* Zr$_2$N$_2$Se [No. 194]: HSE06 hybrid DFT theoretical least direct gap 2.51 eV
* Ag4TeSeS6 [Cm]: r2SCAN meta-GGA theoretical least direct gap 0.95 eV
* BiMnLi [No. 129]: HSE06 hybrid DFT theoretical least direct gap 1.20 eV
* RbAuI2Br2 [P21/c]: HSE06 hybrid DFT theoretical least direct gap 1.70 eV
* AlSiS [No. 166]: HSE06+D3 theoretical least direct gap 2.29 eV, density 2.34 g/cm³, energy above competing phases 55 meV/atom
* VO$_2$H [No. 7]: r2SCAN+D4 theoretical least direct gap 0.13 eV
* NaInC$_2$O$_6$ [No. 15]: HSE06 hybrid DFT theoretical least direct gap 5.94 eV, density 3.65 g/cm³, energy above competing phases 22 meV/atom
* TiCaN$_2$ [No. 129]: r2SCAN meta-GGA theoretical least direct gap 1.18 eV
* Bi2IBr [C2/m]: HSE06 hybrid DFT theoretical least direct gap 1.35 eV; vs lab value: BiBr0.5I0.5 (alloy, C2/m): band gap = 0.1 eV (77 K, laser ARPES on cleaved)
* Ga2Te3 [Cc]: HSE06 hybrid DFT theoretical least direct gap 1.51 eV
* BiNaCs$_2$ [No. 216]: HSE06 hybrid DFT theoretical least direct gap 0.91 eV
* BaP2TeO8 [C2/m]: HSE06 hybrid DFT theoretical least direct gap 4.28 eV
* rhombohedral Rb2KAg3As2 [R-3m]: r2SCAN+rVV10 theoretical least direct gap 1.55 eV
* BaGa2Se4 [I422]: HSE06 hybrid DFT theoretical least direct gap 3.11 eV
* Sn$_3$KSbTe$_5$ [No. 160]: HSE06 hybrid DFT theoretical least direct gap 0.44 eV
* NbSe$_2$I$_2$ [No. 12]: optB86b-vdW theoretical least direct gap 0.91 eV